Computed values

Gd₂B₃C₂ (Cmmm) (-0.75% uniaxial strain along [001]) was studied in r2SCAN+SOC, where its net magnetic moment μ equals 2.0 μB/atom.
Within SevenNet-l3i5 (machine-learned potential), Ti3Pt2NiSi3 (Cc) is found to have a B0 of 169 GPa.
Within PBEsol, Pd₁₅CoMn₄ (P4/mmm) (on the lattice of Mn4CoNi15) is found to have an average distance from each atom to its closest neighbor of 2.470 Å and an avg. NN distance at the Pd site (12 neighbors) of 2.474 Å.
Within WC, 15R-ZnS (R3m) (+2.25% shear strain between [1-100] and [11-20]) is found to have an electron effective mass of 0.17 m₀. Experimentally, unstrained ZnS (hexagonal (C6v)) has an electron mass of 0.28 m_e (single crystal).
Within PBEsol, In₁₂C₂P₃N (P1) (+1.2% biaxial strain in the (001) plane) is found to have a N(E) within ~0.4 eV of EF of 0.274 states/eV per atom, a strain-induced change in total energy of 1.517 meV/atom and an average in-plane stress (σxx + σyy)/2 (tensile > 0) of 1.011 GPa.
Within PBEsol, In4NSb3 (R3m) (at 3 GPa) is found to have a volume of 28 Å3/atom.
Y6WS12 (R-3) (-2.4% biaxial strain in the (0001) plane) was studied in r2SCAN, where its calculated bandgap energy equals 0.8 eV.
C₂N₂O (Cmce) was studied in r2SCAN+D3(BJ) (remark: doubtful), where its hole effective mass (harmonic mean over directions) equals 2.116 m₀.
Cu₂Ba₂PAs (P-6m2) (+3% biaxial strain in the (10-10) plane) was studied in HSE06, where its calculated bandgap energy equals 0.0 eV.
Within PBEsol, Pd₂Rh₇Ni (C2) (+0.8% biaxial strain in the (001) plane) is found to have a net magnetic moment μ of 0.1 μB/atom.
GaCr₃C₂ (P6₃/mmc) was studied in HSEsol, where its calculated bandgap energy equals 0.0 eV.
C₄H₆Se (C2/c) was studied in LDA, where its formation energy from the elements equals 0.1 eV per atom.
Within r2SCAN, Ga₄Zn₂ZrHf (I4/mmm) (+0.5% biaxial strain in the (110) plane) is found to have a N(E) within ~0.2 eV of EF of 0.241 states/eV per atom, a strain-induced change in total energy of 0.563 meV/atom and an average in-plane stress (σxx + σyy)/2 (tensile > 0) of 1.217 GPa.
Ni₁₅CoFe₄ (P4/mmm) (at 6 GPa) was studied in PBEsol, where its volume equals 10 Å3/atom.
Within PBEsol, Mg₂Hg₂SSe₃ (P3m1) is found to have a calculated Eg (direct) of 0.291 eV.
Within PET-MAD-S 1.6 (machine-learned potential), PdPt₅Mo₄ (P4/mmm) is found to have a polycrystalline shear modulus in the Voigt-Reuss-Hill approximation of 114.9 GPa, a Hill-averaged Young's modulus of 297.3 GPa, a C11 of 439.9 GPa, a C12 of 106.3 GPa, a C13 of 167.0 GPa and a C33 of 397.3 GPa.
NaClF (I4/mmm) (-0.8% biaxial strain in the (110) plane) was studied in r2SCAN, where its electron effective mass equals 1.08 m₀.
Au₃Zr (Pmmn) was studied in r2SCAN+SOC, where its volume equals 18 Å3/atom.
La2Co2ZnCd (P-3m1) (on the lattice of La2Pd2ZnCd) was studied in PBEsol, where its N(E) within ~0.4 eV of EF equals 1.250 states/eV per atom, its spin polarization near the Fermi level equals -13.81 % and its maximum site-projected spin moment equals 0.521 μ_B.
Within PET-OMat-S (machine-learned potential), PdCsO₆Br (P312) (+2.25% biaxial strain in the (11-20) plane, other dimensions held) is found to have a strain-induced change in total energy of 5.998 meV/atom and an average in-plane stress (σxx + σyy)/2 (tensile > 0) of 2.369 GPa.
Within PBEsol, Ga₅NiTaTi (P4/mmm) (on the lattice of TiTaNiAl5) is found to have a net magnetic moment μ of 0.1 μB/atom.
WC-type TaN (-1.2% biaxial strain in the (10-10) plane) was studied in HSE03, where its volume equals 10 Å3/atom. Experimentally, unstrained TaN (P-6m2) has a volume of 10.78 Å³/atom (diffraction).
Within r2SCAN, CdRb₂Ge (Cmcm) (on the lattice of Rb2CdPb) is found to have a calculated Eg (direct) of 0.349 eV.
Within HSE06, CTi2 (P-3m1) (on the lattice of CV2) is found to have a C13 of 178.8 GPa, a C33 of 521.8 GPa, a C44 of 82.93 GPa, a ν_VRH of 0.322, a longitudinal acoustic velocity (polycrystalline average) of 9.148 km s⁻¹ and a transverse sound velocity vt of the polycrystalline aggregate of 4.690 km s⁻¹.
Within LDA, SnGe₄SeTe₄ (I4/mmm) (remark: doubtful: it includes the strain energy of another functional's geometry) is found to have a formation energy from the elements of -0.2 eV per atom.
Within PBEsol, Sn₈NiCu (C222) (remark: doubtful) is found to have a N(E) within ~0.2 eV of EF of 0.390 states/eV per atom.
Within PBEsol, Mo2CdC (R3m) is found to have a volume of 14 Å3/atom.
MnNbGaC (P-6m2) was studied in PBEsol, where its N(E) within ~0.2 eV of EF equals 0.655 states/eV per atom, its spin polarization near the Fermi level equals -2.33 %, its polycrystalline shear modulus in the Voigt-Reuss-Hill approximation equals 92.82 GPa, its Hill-averaged Young's modulus equals 239.1 GPa, its C11 equals 297.8 GPa and its C12 equals 122.1 GPa.
Within r2SCAN, cubic CaSiO₃ perovskite (Pm-3m) (-0.75% biaxial strain in the (001) plane) is found to have a hole effective mass (harmonic mean over directions) of 0.898 m₀, a strain-induced change in total energy of 1.516 meV/atom and an average in-plane stress (σxx + σyy)/2 (tensile > 0) of -3.201 GPa.
Au₅Co₂Si (Pbam) was studied in PBEsol+SOC, where its net magnetic moment μ equals 0.2 μB/atom.
Within HSE06, Cs3VO4 (Imm2) is found to have a volume of 24 Å3/atom.
Within PBEsol, MoCuO₄ (Cmcm) is found to have a net magnetic moment μ of 0.2 μB/atom.